[HSE06@PBE] calcium selenate (CaSeO4) (space group I41/a), at the lattice parameters of CaMoO4: calculated lowest direct band-gap energy E_dir = 5.539 eV
[LDA] ZB gallium arsenide, under biaxial strain of +1.5% in the (110) plane: calculated band gap = 0.1 eV; vs measured: unstrained GaAs (zincblende, F-43m): band gap = 1.43 eV
[vdW-DF-cx] SnTiBa2O6 (space group P4mm): calculated lowest direct band-gap energy E_dir = 2.750 eV
[r2SCAN] Ni4Sn3Si (space group Pm): electronic density of states near the Fermi level (within about 0.2 eV) = 0.303 states/eV per atom
[vdW-DF-C09] HfZr2Nb2O10 (space group R-3m), -1% biaxial strain in the (0001) plane (remark: doubtful): electronic density of states near the Fermi level (within about 0.4 eV) = 0.514 states/eV per atom
[PBE] VHfSe2Te2, two-dimensional (2D) nanosheet, uniaxial strain εxx = -2%, x ∥ shortest lattice vector: electronic density of states near the Fermi level (within about 0.2 eV) = 0.482 states/eV per atom, spin polarisation in the vicinity of the Fermi level = 63.16 %, largest single-site spin moment (m_max) = 1.406 Bohr magnetons, strain-induced change in total energy = 2.433 meV per atom, σ2D (uniaxial, tensile positive) = -1.008 N/m
[r2SCAN] In2CdGeO6 (space group P-6m2), pressurized to 2.5 GPa: volume per atom = 13 A^3/atom
[WC] Al2Ti (space group Cmmm), ε = +2.4% along [100], all other strain components zero: calculated band gap = 0.0 eV
[PBEsol] InBP2 (space group R3m): density = 4.359 g cm⁻³, mean nearest-neighbour distance = 2.118 Å, cell parameter a = 3.629 Å, lattice parameter c = 18.80 Å, average distance from the In site to its 4 nearest neighbors = 2.451 Å
[rev-vdW-DF2] MoPtSeTe3, two-dimensional (2D) nanosheet: calculated band gap = 0.0 eV
[rev-vdW-DF2] tungsten dioxydibromide (WO2Br2) (space group Pmma), ε = +1% along [100], all other strain components zero: mean nearest-neighbour distance = 2.090 Å, shortest bond length from O to its first coordination sphere = 1.790 Å, maximum distance from O to its first-shell neighbors = 1.914 Å
[rSCAN] LuYSi2O7 (space group C2): calculated lowest direct band-gap energy E_dir = 5.336 eV
[r2SCAN] ordered Sn0.25Ge0.75Se (space group C2/m), under biaxial strain of -0.5% in the (001) plane: volume per atom = 23 A^3/atom
[PBEsol] rock-salt niobium carbide (space group Fm-3m): density = 7.938 g cm⁻³, mean nearest-neighbour distance = 2.222 Å, cell parameter a = 4.444 Å, average distance from the Nb site to its 6 nearest neighbors = 2.222 Å; vs measured: density = 7.79 g/cm³ (NaCl type, X-ray density), a = 4.47 Å (face centered cubic)
[MACE-MPA-0 (machine-learned potential)] TaMg14Na (space group P-6m2): heat of formation = 0.1 eV/atom
[LDA] SnSiO4 (space group Cmmm), +0.75% biaxial strain in the (001) plane: calculated lowest direct band-gap energy E_dir = 1.941 eV
[LDA] AlGaB2N4 (space group Amm2), ε = +2% along [100], all other strain components zero: hole effective mass mh* harmonically averaged over directions = 0.654 m₀
[MACE-MPA-0+D3(BJ) (machine-learned potential)] Mg3Zn5Te8 (space group Pm) (remark: without LO-TO splitting): maximum zone-center phonon frequency (no LO-TO splitting) = 271 cm-1
[PBE] SiGe (space group P63/mmc): volume per atom = 18 A^3/atom
[r2SCAN] La2CH2 (space group I-4m2), pressurized to 4 GPa: volume per atom = 23 A^3/atom
[PET-MAD-S 1.6 (machine-learned potential)] Ag2HBr (space group P4/nmm) (remark: doubtful: it relaxed to a cell whose proportions differ from the given one's by over 8%): volume per atom = 18 A^3/atom
[MACE-MPA-0+D3(BJ) (machine-learned potential)] rutile tin dioxide (space group P42/mnm), pressurized to 4 GPa (remark: without LO-TO splitting): maximum zone-center phonon frequency (no LO-TO splitting) = 753 cm-1; vs measured: SnO2 (rutile, P42/mnm) at ambient pressure: highest zone-centre phonon = 779.5 cm⁻¹ (powder, 80 K, Raman spectroscopy)
[PBE] Ga5AlP6 (space group Cm): hole effective mass mh* harmonically averaged over directions = 0.232 m₀
[PET-OMat-S (machine-learned potential)] silica (SiO2) (space group Ima2), under biaxial strain of +0.5% in the (001) plane: volume per atom = 19 A^3/atom; vs measured: unstrained SiO2 (P3221): volume = 12.56 Å³/atom (diffraction)
[PBEsol] HfZr2Nb2N5 (space group Immm), +3% biaxial strain in the (001) plane: maximum distance from Nb to its first-shell neighbors = 2.306 Å, strain perpendicular to the (001) plane = -2.294 %
[MACE-MPA-0 (machine-learned potential)] Ni3Co3Fe2 (space group P-4m2), under biaxial strain of -2.4% in the (001) plane: strain-induced change in total energy = 9.182 meV per atom, mean biaxial stress (tension positive) = -5.998 GPa
[PBE] Nb2O5 (space group I4/mmm): heat of formation = -2.6 eV/atom; vs measured: Nb2O5 (phase not stated): formation enthalpy = -455.2 kcal/mol (298 K, combustion calorimetry)
[PBEsol] BaCaHf2O6 (space group Pm), on the lattice of BaCaTi2O6: mean nearest-neighbour distance = 2.059 Å, average distance from the Hf site to its 6 nearest neighbors = 1.971 Å
[PW91] cubic LaAlO3 (space group Pm-3m), +3% biaxial strain in the (110) plane: calculated lowest direct band-gap energy E_dir = 3.109 eV; vs measured: unstrained LaAlO3 (perovskite, R-3c): band gap = 5.6 eV
[HSE06@PBE] MoW2O9 (space group P-3m1): calculated band gap = 1.9 eV
[PET-MAD-S 1.6 (machine-learned potential)] CsCl-type ruthenium monosilicide, ε = -3% along [110], all other strain components zero: strain-induced change in total energy = 14.75 meV per atom, uniaxial stress σ (positive in tension) = -13.29 GPa
[PET-MAD-S 1.6 (machine-learned potential)] CuLiCl2 (space group P4/mmm): volume per atom = 17 A^3/atom